Relaxed structures from a DFT study of Rh on Li's site in LiTaO3 (R3c)

They can include metastable forms and reference structures, such as a clean host or a free molecule. Learned potentials proposed many of the starting structures, and made any amorphous part.

A periodic cell (Li37O114RhTa38, charge +4, atomic moments summing to 1.9 μB), relaxed in r2SCAN with forces of up to 0.10 eV/Å left:
190
Lattice="7.706 10.3812 4.6005 12.8434 -1.483 -4.6005 -5.1374 11.8642 -4.6005" pbc="T T T"
Rh 7.676 10.377 -8.932
O 8.566 11.586 -7.652
O 8.348 8.995 -7.619
O 6.192 10.531 -7.627
Li 5.105 8.874 -6.874
Li 10.296 8.884 -6.895
Li 7.693 13.373 -6.871
Ta 10.314 5.936 -6.169
Ta 2.564 10.355 -6.174
Ta 10.257 14.838 -6.179
Ta 7.709 10.364 -6.042
O 9.626 7.482 -5.262
O 4.245 10.166 -5.265
O 9.257 13.484 -5.257
O 12.199 2.985 -5.226
O 9.277 4.616 -5.225
O 6.794 5.719 -5.241
O 11.933 5.724 -5.221
O 4.504 7.476 -5.249
O 6.73 9.018 -5.219
O 1.564 9.06 -5.218
O 11.83 9.059 -5.242
O -0.948 10.187 -5.223
O 9.373 10.208 -5.228
O 1.938 11.909 -5.23
O 7.03 11.901 -5.235
O 12.202 11.92 -5.238
O 4.126 13.51 -5.235
O 6.793 14.606 -5.246
O 11.918 14.614 -5.235
O 9.64 16.362 -5.227
O 11.877 17.982 -5.224
Li 10.294 3.013 -4.6
Li 2.564 7.412 -4.574
Li 12.849 7.408 -4.568
Li 0.047 11.823 -4.606
Li 5.11 11.868 -4.553
Li 7.707 16.316 -4.573
Li 12.808 16.312 -4.611
Li 7.721 7.383 -4.539
Li 10.293 11.885 -4.542
Ta 10.137 0.099 -3.957
Ta -2.432 13.4 -3.983
Ta 7.741 4.449 -3.9
Ta 12.846 4.436 -3.873
Ta -0.006 8.898 -3.877
Ta 5.109 8.889 -3.868
Ta 10.297 8.875 -3.87
Ta 2.555 13.327 -3.896
Ta 7.715 13.37 -3.871
Ta 12.83 13.377 -3.9
Ta 15.431 17.63 -3.93
Ta 10.283 17.8 -3.88
O 13.784 17.627 -2.95
O 8.625 -0.182 -2.92
O 5.777 1.534 -2.935
O 10.937 1.508 -2.948
O 3.574 3.134 -2.935
O 8.714 3.11 -2.942
O 13.859 3.111 -2.935
O 6.061 4.249 -2.932
O 11.19 4.225 -2.943
O 3.217 5.995 -2.937
O 8.349 5.975 -2.935
O 13.48 5.966 -2.924
O 0.994 7.585 -2.922
O 6.136 7.578 -2.932
O 11.28 7.558 -2.929
O -1.671 8.676 -2.945
O 3.474 8.696 -2.931
O 8.632 8.683 -2.944
O 13.745 8.691 -2.944
O 0.629 10.44 -2.943
O 5.772 10.428 -2.942
O 10.916 10.423 -2.935
O 16.047 10.423 -2.939
O -1.594 12.021 -2.942
O 3.566 12.029 -2.933
O 8.714 12.028 -2.94
O 13.842 12.022 -2.932
O 0.902 13.145 -2.947
O 6.063 13.138 -2.938
O 11.203 13.142 -2.933
O 16.336 13.131 -2.937
O -1.926 14.852 -2.926
O 3.212 14.877 -2.923
O 8.362 14.884 -2.931
O 13.503 14.892 -2.944
O 16.395 16.436 -2.911
O 1.007 16.487 -2.927
O 6.156 16.467 -2.935
O 11.304 16.481 -2.947
O 3.497 17.578 -2.94
O 8.646 17.59 -2.925
O 10.918 19.35 -2.944
Li 10.277 5.921 -2.285
Li 15.349 5.891 -2.287
Li 0.007 5.976 -2.29
Li 5.147 5.966 -2.277
Li 2.557 10.381 -2.315
Li 7.705 10.38 -2.275
Li 12.807 10.373 -2.272
Li 0.021 14.847 -2.252
Li 5.161 14.812 -2.28
Li 10.282 14.839 -2.3
Li 7.727 19.26 -2.286
Li 7.68 1.498 -2.237
Li 15.41 14.785 -2.235
Ta 0.073 3.061 -1.692
Ta 17.82 7.442 -1.729
Ta 5.166 20.699 -1.657
Ta 10.282 2.945 -1.594
Ta 5.176 3.023 -1.64
Ta 2.561 7.406 -1.576
Ta 7.711 7.419 -1.59
Ta 12.854 7.414 -1.578
Ta -0.05 11.877 -1.613
Ta 5.138 11.864 -1.592
Ta 10.274 11.863 -1.59
Ta 15.35 11.866 -1.64
Ta 2.596 16.271 -1.631
Ta 7.709 16.321 -1.579
Ta 12.871 16.34 -1.606
O 4.131 1.604 -0.672
O 17.098 11.671 -0.675
O 1.905 17.891 -0.671
O 1.783 0.031 -0.637
O 1.646 2.755 -0.625
O 6.777 2.754 -0.637
O 4.494 4.488 -0.617
O 9.637 4.482 -0.634
O 1.551 6.085 -0.636
O 6.69 6.104 -0.628
O 11.846 6.09 -0.626
O 4.205 7.214 -0.615
O 9.354 7.196 -0.63
O 14.507 7.197 -0.644
O 12.206 8.937 -0.617
O 1.914 8.951 -0.637
O 7.067 8.951 -0.644
O 17.355 8.96 -0.634
O 19.667 10.416 -0.613
O 4.12 10.549 -0.63
O 9.269 10.545 -0.634
O 14.424 10.542 -0.619
O 11.927 11.64 -0.637
O 1.629 11.682 -0.644
O 6.782 11.652 -0.642
O 4.508 13.406 -0.634
O 9.649 13.402 -0.631
O 14.783 13.391 -0.641
O 1.564 15.011 -0.634
O 6.714 14.999 -0.614
O 11.866 15.003 -0.637
O 4.211 16.119 -0.616
O 9.365 16.11 -0.635
O 7.071 17.86 -0.642
O 4.109 19.451 -0.627
O 1.725 20.794 -0.61
Li 5.148 8.922 -0.103
Li 7.719 13.33 -0.067
Li 2.565 4.492 0.028
Li 7.694 4.455 -0.006
Li 10.262 8.896 -0.041
Li 15.37 8.867 0.031
Li 12.86 13.325 -0.016
Li 2.583 13.384 -0.017
Li 5.195 17.776 0.01
Ta 2.494 10.448 0.638
Ta 5.137 5.934 0.716
Ta 10.275 5.888 0.68
Ta 7.707 10.382 0.701
Ta 12.847 10.382 0.716
Ta 5.139 14.833 0.715
Ta 10.343 14.853 0.661
O 6.04 10.18 1.65
O 8.353 11.923 1.646
O 3.487 5.71 1.672
O 10.911 7.448 1.685
O 5.791 7.475 1.706
O 8.699 9.049 1.658
O 3.514 9.058 1.668
O 13.857 9.062 1.676
O 11.19 10.178 1.696
O 6.137 13.497 1.705
O 8.649 14.648 1.67
O 5.779 16.367 1.677
Li 7.734 7.375 2.169
Li 5.103 11.873 2.175
Li 10.279 11.876 2.202

A periodic cell (Li15O48RhTa16, atomic moments summing to 2 μB), relaxed in r2SCAN with forces of up to 0.29 eV/Å left:
80
Lattice="5.1374 -8.8982 0 -5.1374 -8.8982 0 -5.1374 -2.9661 -9.201" pbc="T T T"
Li -2.55 -16.292 -9.164
Li -5.161 -11.838 -9.165
Li -2.571 -7.426 -9.157
Ta -5.145 -14.824 -8.486
Ta -7.729 -10.37 -8.44
Ta -2.573 -10.386 -8.44
Ta -5.136 -5.909 -8.443
O -4.134 -16.14 -7.502
O -6.787 -15.03 -7.503
O -1.648 -15.025 -7.492
O -4.499 -13.288 -7.507
O -6.712 -11.691 -7.491
O -4.237 -10.568 -7.496
O -7.049 -8.829 -7.504
O -1.931 -8.838 -7.493
O -4.136 -7.252 -7.496
O -4.468 -4.422 -7.451
O -4.202 -19.431 -7.448
O -1.616 -11.694 -7.445
Li -2.567 -13.352 -6.85
Li -5.14 -8.882 -6.947
Li -0.019 -8.883 -6.838
Li -2.564 -4.434 -6.841
Ta -2.59 -16.311 -6.18
Ta -5.13 -11.872 -6.179
Ta -0.005 -11.856 -6.209
Ta -2.571 -7.392 -6.173
O -3.574 -17.621 -5.198
O -3.213 -14.771 -5.211
O -6.142 -13.179 -5.206
O -1.006 -13.17 -5.204
O -3.502 -12.061 -5.193
O -5.797 -10.324 -5.205
O -0.64 -10.32 -5.208
O -3.568 -8.739 -5.205
O -6.056 -7.602 -5.206
O -0.925 -7.605 -5.206
O -3.21 -5.868 -5.203
O -3.502 -3.159 -5.198
Li -0.005 -14.791 -4.591
Li -2.543 -10.378 -4.585
Li 2.546 -10.381 -4.584
Li -0.001 -5.922 -4.512
Ta -5.146 -8.892 -3.958
Ta -2.56 -13.349 -3.879
Ta -0.025 -8.894 -3.878
Ta -2.572 -4.421 -3.876
O -1.731 -17.95 -2.955
O -4.135 -10.297 -2.95
O -4.417 -7.309 -2.956
O -1.551 -14.672 -2.92
O -4.198 -13.558 -2.903
O 0.924 -13.508 -2.9
O -1.899 -11.824 -2.906
O 0.966 -10.218 -2.896
O -1.668 -9.104 -2.924
O 0.618 -7.36 -2.909
O -1.565 -5.731 -2.897
O -1.924 -2.882 -2.922
Li -0.001 -11.846 -2.262
Li 2.508 -7.353 -2.262
Li -0.02 -3.022 -2.293
Li -2.5 -7.392 -2.231
Ta 0.033 -14.788 -1.598
Ta -2.557 -10.425 -1.602
Ta 2.516 -10.365 -1.595
Ta -0.005 -5.923 -1.547
Rh -5.139 -8.874 -1.385
O -1.074 -16.027 -0.581
O -0.637 -13.277 -0.61
O -3.57 -11.693 -0.59
O 1.554 -11.693 -0.606
O -0.922 -10.588 -0.607
O -3.077 -8.829 -0.603
O 1.919 -8.838 -0.599
O -1.002 -7.234 -0.593
O -3.493 -6.124 -0.591
O 1.631 -6.126 -0.585
O -0.64 -4.394 -0.593
O -0.989 -1.777 -0.581

A periodic cell (Li15O48RhTa16, charge -2), relaxed in r2SCAN with forces of up to 0.29 eV/Å left:
80
Lattice="5.1374 -8.8982 0 -5.1374 -8.8982 0 -5.1374 -2.9661 -9.201" pbc="T T T"
Li -7.639 -7.34 -9.194
Li -5.197 -11.879 -9.116
Li -2.593 -7.409 -9.112
Rh -5.229 -19.76 -8.785
Ta -7.72 -10.301 -8.579
Ta -5.146 -14.86 -8.482
Ta -2.565 -10.365 -8.548
Ta -5.141 -5.869 -8.464
O -6.655 -11.676 -7.575
O -4.142 -16.176 -7.49
O -6.799 -15.041 -7.505
O -1.657 -15.015 -7.511
O -4.508 -13.347 -7.503
O -4.196 -10.599 -7.488
O -7.01 -8.802 -7.527
O -2.045 -8.812 -7.495
O -4.176 -7.226 -7.492
O -4.439 -4.426 -7.451
O -1.686 -11.809 -7.425
O -3.946 -19.462 -7.195
Li -5.108 -8.915 -6.954
Li -0.072 -8.895 -6.903
Li -2.633 -13.387 -6.808
Li -7.666 -13.284 -6.834
Ta -2.547 -16.342 -6.193
Ta -0.044 -11.875 -6.194
Ta -5.16 -11.848 -6.215
Ta -2.602 -7.411 -6.168
O -6.178 -13.181 -5.254
O -3.548 -17.627 -5.185
O -3.2 -14.794 -5.215
O -0.99 -13.208 -5.184
O -3.517 -12.089 -5.215
O -5.798 -10.335 -5.215
O -0.66 -10.315 -5.243
O -3.584 -8.752 -5.191
O -6.07 -7.611 -5.163
O -0.931 -7.62 -5.222
O -3.253 -5.909 -5.178
O -3.538 -3.219 -5.127
Li -2.576 -10.41 -4.602
Li 2.556 -10.419 -4.568
Li -0.024 -5.899 -4.563
Li -0.015 -14.808 -4.427
Ta -2.546 -13.361 -3.883
Ta -5.146 -8.919 -3.871
Ta 0.001 -8.898 -3.887
Ta -2.606 -4.455 -3.86
O -1.679 -18.065 -2.953
O -1.509 -5.79 -2.972
O -1.506 -14.616 -2.932
O 0.945 -13.607 -2.853
O -4.197 -13.546 -2.907
O -1.898 -11.805 -2.946
O -4.147 -10.25 -2.904
O 0.971 -10.241 -2.922
O -1.646 -9.107 -2.944
O -4.479 -7.413 -2.882
O 0.675 -7.377 -2.928
O -1.933 -2.941 -2.897
Li -2.53 -16.293 -2.497
Li 0.006 -11.924 -2.269
Li -2.523 -7.4 -2.305
Li -0.03 -2.977 -2.244
Ta -2.559 -10.406 -1.602
Ta 2.536 -10.378 -1.562
Ta -0.006 -5.912 -1.582
Ta 0.058 -14.939 -1.448
O -1.351 -16.241 -1.026
O -3.027 -8.841 -0.667
O -3.22 -5.988 -0.749
O -3.575 -11.689 -0.597
O 1.537 -11.742 -0.626
O -0.916 -10.659 -0.624
O 1.828 -8.925 -0.559
O -0.93 -7.264 -0.622
O 1.588 -6.082 -0.552
O -0.624 -4.382 -0.62
O -0.981 -1.753 -0.616
O -0.654 -13.395 -0.549

A periodic cell (Li15O48RhTa16, charge -1, atomic moments summing to 1 μB), relaxed in r2SCAN with forces of up to 0.23 eV/Å left:
80
Lattice="5.1374 -8.8982 0 -5.1374 -8.8982 0 -5.1374 -2.9661 -9.201" pbc="T T T"
Li -7.653 -7.373 -9.155
Li -5.191 -11.838 -9.136
Li -2.554 -7.451 -9.147
Ta -5.105 -14.82 -8.49
Ta -7.728 -10.383 -8.489
Ta -2.531 -10.448 -8.52
Ta -5.09 -5.862 -8.462
O -4.239 -19.49 -7.524
O -4.1 -16.142 -7.521
O -6.741 -15.065 -7.511
O -1.607 -15.007 -7.511
O -4.494 -13.291 -7.498
O -6.706 -11.684 -7.513
O -4.219 -10.584 -7.51
O -7.059 -8.852 -7.524
O -1.912 -8.915 -7.514
O -4.085 -7.278 -7.52
O -1.675 -11.784 -7.356
O -4.331 -4.562 -7.232
Li -5.108 -8.878 -6.97
Li -7.589 -13.373 -6.804
Li -2.611 -13.4 -6.789
Li -0.008 -8.905 -6.837
Ta -2.542 -16.316 -6.186
Ta 0.034 -11.924 -6.195
Ta -5.111 -11.819 -6.197
Ta -2.568 -7.43 -6.206
O -3.526 -17.629 -5.217
O -3.193 -14.769 -5.234
O -6.134 -13.179 -5.241
O -0.991 -13.184 -5.165
O -3.499 -12.057 -5.187
O -0.58 -10.353 -5.205
O -5.783 -10.319 -5.2
O -3.548 -8.756 -5.201
O -0.888 -7.655 -5.249
O -6.029 -7.604 -5.222
O -3.153 -5.927 -5.18
O -3.472 -3.142 -5.182
Li -2.507 -10.384 -4.588
Li 0.004 -5.953 -4.558
Li -5.095 -5.912 -4.633
Li 2.569 -10.387 -4.522
Ta -2.567 -13.34 -3.872
Ta -5.106 -8.89 -3.889
Ta 0.013 -8.897 -3.898
Ta -2.522 -4.413 -3.895
O 0.656 -7.352 -2.956
O -1.933 -2.884 -2.957
O -1.626 -17.956 -2.911
O -1.554 -14.651 -2.928
O -4.205 -13.553 -2.895
O 0.934 -13.51 -2.944
O -1.905 -11.805 -2.918
O -4.133 -10.215 -2.9
O 1.048 -10.2 -2.916
O -1.627 -9.114 -2.932
O -4.467 -7.35 -2.923
O -1.551 -5.749 -2.9
Li -2.571 -16.232 -2.293
Li 0.041 -11.818 -2.293
Li -2.525 -7.415 -2.283
Li -0.015 -2.98 -2.316
Ta 0.055 -14.761 -1.634
Ta -2.545 -10.389 -1.575
Ta 2.583 -10.285 -1.563
Ta 0.003 -5.942 -1.55
O -0.889 -2.052 -0.804
O -1.075 -15.963 -0.667
O -0.605 -13.238 -0.648
O -3.512 -11.708 -0.58
O 1.604 -11.648 -0.59
O -0.904 -10.565 -0.605
O -3.168 -8.845 -0.644
O 1.749 -8.802 -0.644
O -1.029 -7.279 -0.627
O 1.641 -6.152 -0.596
O -3.485 -6.117 -0.606
O -0.601 -4.5 -0.514
Rh 4.675 -9.096 -0.075

A periodic cell (Li37O114RhTa38, charge +5, atomic moments summing to 2.8 μB), relaxed in r2SCAN:
190
Lattice="7.706 10.3812 4.6005 12.8434 -1.483 -4.6005 -5.1374 11.8642 -4.6005" pbc="T T T"
Rh 7.704 10.379 -8.919
O 8.324 9.013 -7.619
O 6.212 10.526 -7.619
O 8.577 11.598 -7.619
Li 5.105 8.875 -6.852
Li 10.305 8.879 -6.853
Li 7.701 13.38 -6.853
Ta 10.306 5.934 -6.146
Ta 2.555 10.347 -6.146
Ta 10.253 14.853 -6.145
Ta 7.705 10.378 -6.01
O 12.202 2.965 -5.204
O 9.271 4.613 -5.207
O 6.793 5.715 -5.22
O 11.926 5.714 -5.201
O 4.504 7.474 -5.23
O 9.619 7.484 -5.245
O 6.727 9.022 -5.204
O 1.553 9.055 -5.201
O 11.819 9.06 -5.229
O -0.964 10.19 -5.204
O 4.24 10.167 -5.245
O 9.368 10.211 -5.204
O 1.928 11.904 -5.207
O 7.018 11.903 -5.205
O 12.199 11.922 -5.221
O 4.12 13.498 -5.22
O 9.254 13.484 -5.244
O 6.789 14.601 -5.23
O 11.914 14.618 -5.207
O 9.633 16.367 -5.201
O 11.876 17.98 -5.204
Li 10.292 3.004 -4.593
Li 2.561 7.417 -4.552
Li 12.84 7.404 -4.553
Li 0.025 11.823 -4.595
Li 7.711 16.311 -4.553
Li 12.797 16.306 -4.597
Li 7.717 7.382 -4.522
Li 5.103 11.865 -4.522
Li 10.292 11.886 -4.522
Ta 10.109 0.078 -3.933
Ta 7.739 4.441 -3.879
Ta 12.846 4.43 -3.856
Ta -0.018 8.898 -3.855
Ta 2.545 13.316 -3.879
Ta -2.419 13.443 -3.932
Ta 12.829 13.376 -3.878
Ta 15.421 17.613 -3.932
Ta 10.284 17.805 -3.856
Ta 5.105 8.887 -3.847
Ta 10.294 8.873 -3.847
Ta 7.712 13.373 -3.847
O 8.606 -0.175 -2.898
O 5.76 1.525 -2.91
O 10.944 1.484 -2.931
O 3.572 3.142 -2.92
O 8.712 3.097 -2.929
O 13.873 3.104 -2.924
O 6.058 4.242 -2.909
O 11.19 4.206 -2.929
O 3.217 5.999 -2.923
O 8.347 5.968 -2.912
O 13.475 5.956 -2.904
O 0.99 7.591 -2.903
O 6.136 7.579 -2.911
O 11.278 7.554 -2.911
O -1.68 8.673 -2.924
O 3.471 8.695 -2.911
O 8.63 8.681 -2.919
O 13.74 8.682 -2.922
O 0.616 10.444 -2.929
O 5.771 10.425 -2.92
O 10.912 10.419 -2.91
O 16.037 10.418 -2.92
O -1.618 12.018 -2.931
O 3.563 12.026 -2.913
O 8.712 12.029 -2.919
O 13.842 12.022 -2.909
O 0.894 13.145 -2.928
O 6.064 13.136 -2.91
O 11.202 13.141 -2.912
O 16.343 13.123 -2.909
O -1.888 14.874 -2.899
O 3.213 14.871 -2.909
O 8.363 14.885 -2.911
O 13.506 14.893 -2.929
O 16.393 16.436 -2.899
O 1.01 16.489 -2.91
O 6.155 16.453 -2.923
O 11.306 16.484 -2.929
O 3.504 17.575 -2.919
O 8.647 17.587 -2.903
O 13.786 17.633 -2.93
O 10.918 19.357 -2.924
Li 10.28 5.911 -2.297
Li 15.347 5.897 -2.268
Li 0.002 6 -2.268
Li 5.146 5.965 -2.258
Li 2.548 10.379 -2.296
Li 7.704 10.377 -2.262
Li 12.804 10.369 -2.258
Li 5.161 14.799 -2.259
Li 10.283 14.842 -2.297
Li 7.763 19.238 -2.268
Li 7.662 1.502 -2.214
Li 15.412 14.781 -2.215
Li 0.036 14.852 -2.209
Ta 0.087 3.088 -1.718
Ta 17.826 7.426 -1.717
Ta 5.199 20.621 -1.716
Ta 10.285 2.911 -1.595
Ta 5.167 3.018 -1.623
Ta 2.558 7.407 -1.559
Ta 7.708 7.409 -1.572
Ta 12.851 7.406 -1.559
Ta -0.053 11.876 -1.595
Ta 5.131 11.859 -1.572
Ta 10.273 11.866 -1.572
Ta 15.347 11.861 -1.622
Ta 2.599 16.256 -1.623
Ta 7.705 16.321 -1.559
Ta 12.88 16.348 -1.595
O 4.105 1.598 -0.661
O 17.107 11.653 -0.66
O 1.9 17.886 -0.661
O 1.683 0.002 -0.595
O 1.632 2.72 -0.603
O 6.766 2.744 -0.618
O 4.485 4.486 -0.594
O 9.622 4.46 -0.624
O 1.545 6.082 -0.625
O 6.684 6.1 -0.61
O 11.84 6.074 -0.615
O 4.2 7.211 -0.593
O 9.353 7.187 -0.607
O 14.505 7.192 -0.626
O 1.909 8.948 -0.615
O 7.071 8.943 -0.615
O 12.199 8.926 -0.593
O 17.37 8.947 -0.601
O 19.701 10.351 -0.596
O 4.117 10.546 -0.606
O 9.264 10.548 -0.614
O 14.417 10.537 -0.594
O 6.778 11.644 -0.615
O 11.919 11.634 -0.61
O 1.62 11.676 -0.624
O 4.509 13.4 -0.61
O 9.644 13.402 -0.608
O 14.784 13.384 -0.619
O 1.562 15.009 -0.618
O 6.713 14.997 -0.593
O 11.871 14.999 -0.625
O 4.21 16.113 -0.594
O 9.364 16.112 -0.615
O 7.063 17.86 -0.626
O 4.11 19.466 -0.6
O 1.729 20.782 -0.596
Li 5.143 8.915 -0.089
Li 10.251 8.89 -0.089
Li 7.719 13.328 -0.091
Li 7.67 4.44 0.001
Li 2.559 4.508 0.045
Li 15.357 8.857 0.046
Li 12.863 13.316 0.002
Li 2.58 13.376 0.001
Li 5.194 17.768 0.046
Ta 10.259 5.83 0.658
Ta 5.129 5.926 0.731
Ta 2.488 10.44 0.658
Ta 7.704 10.378 0.713
Ta 12.845 10.374 0.731
Ta 5.136 14.834 0.731
Ta 10.366 14.864 0.657
O 3.487 5.717 1.699
O 10.941 7.411 1.691
O 5.791 7.477 1.72
O 8.701 9.037 1.677
O 3.515 9.058 1.691
O 13.851 9.057 1.698
O 6.045 10.186 1.678
O 11.174 10.174 1.722
O 8.366 11.912 1.676
O 6.147 13.486 1.72
O 8.655 14.667 1.691
O 5.776 16.362 1.698
Li 7.723 7.364 2.157
Li 5.085 11.869 2.152
Li 10.305 11.902 2.165

A periodic cell (Li15O48RhTa16, charge +5, net moment 3 μB), relaxed in HSE06 with forces of up to 0.13 eV/Å left:
80
Lattice="5.1374 -8.8982 0 -5.1374 -8.8982 0 -5.1374 -2.9661 -9.201" pbc="T T T"
Li -7.634 -16.293 -9.19
Li -5.143 -11.968 -9.196
Rh -0.003 -11.885 -8.9
Ta -5.143 -14.846 -8.464
Ta -7.557 -10.324 -8.494
Ta -2.716 -10.303 -8.493
Ta -5.156 -6.124 -8.499
O -4.256 -19.583 -7.599
O -1.482 -11.715 -7.598
O -4.546 -4.345 -7.602
O -4.108 -16.145 -7.524
O -6.784 -15.088 -7.525
O -1.631 -15.051 -7.516
O -4.531 -13.295 -7.531
O -6.72 -11.703 -7.512
O -4.22 -10.595 -7.487
O -7.057 -8.87 -7.491
O -1.93 -8.882 -7.523
O -4.142 -7.279 -7.492
Li -5.149 -17.769 -6.957
Li -7.662 -13.383 -6.959
Li -2.6 -13.399 -6.947
Li -5.139 -8.915 -6.724
Ta -2.593 -16.338 -6.163
Ta -5.125 -11.898 -6.161
Ta -2.569 -7.413 -6.162
Ta -0.003 -11.883 -5.995
O -3.624 -17.641 -5.223
O -3.215 -14.807 -5.196
O -6.136 -13.198 -5.191
O -0.97 -13.241 -5.172
O -3.483 -12.133 -5.215
O -5.74 -10.357 -5.225
O -0.697 -10.363 -5.175
O -3.589 -8.713 -5.221
O -6.094 -7.668 -5.219
O -0.937 -7.634 -5.19
O -3.18 -5.864 -5.224
O -3.482 -3.137 -5.168
Li -5.141 -14.847 -4.696
Li -2.665 -10.391 -4.672
Li -7.655 -10.32 -4.675
Li -5.1 -6.033 -4.677
Ta -2.59 -13.453 -3.898
Ta -5.144 -8.915 -3.881
Ta -0.074 -8.861 -3.899
Ta -2.493 -4.435 -3.897
O -1.658 -18.039 -2.94
O -1.583 -14.704 -2.854
O -4.209 -13.589 -2.897
O 0.956 -13.539 -2.901
O -1.919 -11.883 -2.906
O -4.117 -10.23 -2.934
O 0.953 -10.218 -2.901
O -1.659 -9.106 -2.855
O -4.515 -7.369 -2.938
O 0.617 -7.385 -2.898
O -1.563 -5.767 -2.893
O -1.906 -2.934 -2.857
Li -2.588 -16.366 -2.432
Li -5.107 -11.875 -2.419
Li -2.598 -7.399 -2.405
Li -0.002 -11.879 -2.236
Ta 0.099 -14.736 -1.701
Ta -2.529 -10.549 -1.704
Ta 2.418 -10.365 -1.701
Ta -0.004 -5.954 -1.649
O -0.598 -13.347 -0.613
O -3.633 -11.679 -0.618
O 1.564 -11.66 -0.611
O -0.981 -10.63 -0.608
O -3.471 -8.922 -0.554
O 1.996 -8.833 -0.624
O -1.013 -7.289 -0.626
O -3.501 -6.228 -0.621
O 1.652 -6.152 -0.619
O -0.66 -4.407 -0.628
O -0.848 -1.466 -0.552
O -0.83 -16.362 -0.55
Li 2.491 -13.32 -0.001

A periodic cell (Li15O48RhTa16, charge +4, net moment 2 μB), relaxed in HSE06 with forces of up to 0.19 eV/Å left:
80
Lattice="5.1374 -8.8982 0 -5.1374 -8.8982 0 -5.1374 -2.9661 -9.201" pbc="T T T"
Li -2.619 -16.29 -9.178
Li -5.111 -11.952 -9.182
Rh -0.028 -11.881 -8.896
Ta -5.136 -14.839 -8.463
Ta -7.56 -10.361 -8.522
Ta -2.688 -10.285 -8.511
Ta -5.134 -6.101 -8.484
O -4.262 -19.588 -7.619
O -1.488 -11.705 -7.592
O -4.51 -4.352 -7.588
O -4.112 -16.134 -7.51
O -6.778 -15.073 -7.52
O -1.624 -15.048 -7.522
O -4.519 -13.293 -7.522
O -6.695 -11.694 -7.499
O -4.194 -10.596 -7.492
O -7.09 -8.881 -7.496
O -1.923 -8.863 -7.518
O -4.137 -7.273 -7.482
Li -5.133 -17.775 -6.976
Li -7.664 -13.366 -6.965
Li -2.608 -13.401 -6.921
Li -5.149 -8.924 -6.742
Ta -2.581 -16.329 -6.159
Ta -5.112 -11.892 -6.153
Ta -2.557 -7.409 -6.154
Ta 0.01 -11.888 -6.004
O -3.604 -17.636 -5.214
O -3.185 -14.793 -5.196
O -6.124 -13.18 -5.173
O -0.955 -13.228 -5.157
O -3.466 -12.119 -5.217
O -0.671 -10.356 -5.188
O -5.728 -10.343 -5.227
O -3.569 -8.708 -5.209
O -6.076 -7.66 -5.226
O -0.921 -7.618 -5.188
O -3.173 -5.859 -5.219
O -3.471 -3.132 -5.169
Li -5.11 -14.825 -4.69
Li -7.642 -10.321 -4.672
Li -2.634 -10.388 -4.607
Li -5.093 -6.023 -4.626
Ta -2.567 -13.406 -3.863
Ta -5.136 -8.907 -3.876
Ta -0.056 -8.852 -3.899
Ta -2.507 -4.437 -3.876
O -1.655 -18.034 -2.944
O -4.215 -13.584 -2.906
O 0.958 -13.544 -2.899
O -1.958 -11.846 -2.889
O -4.122 -10.214 -2.924
O 0.958 -10.219 -2.897
O -1.641 -9.107 -2.877
O -4.516 -7.352 -2.942
O 0.632 -7.378 -2.894
O -1.567 -5.77 -2.882
O -1.901 -2.929 -2.852
O -1.579 -14.678 -2.845
Li -2.561 -16.351 -2.403
Li -5.087 -11.866 -2.4
Li -2.615 -7.435 -2.34
Li -0.045 -11.878 -2.243
Ta 0.098 -14.76 -1.652
Ta 2.421 -10.357 -1.694
Ta -2.558 -10.452 -1.621
Ta -0.003 -5.937 -1.649
O -0.853 -16.289 -0.557
O -0.594 -13.324 -0.611
O -3.624 -11.689 -0.618
O 1.585 -11.653 -0.595
O -0.962 -10.616 -0.605
O -3.35 -8.877 -0.593
O 1.985 -8.826 -0.629
O -0.985 -7.285 -0.621
O -3.479 -6.173 -0.612
O 1.658 -6.127 -0.62
O -0.646 -4.394 -0.621
O -0.839 -1.448 -0.554
Li -2.495 -13.306 -0.015
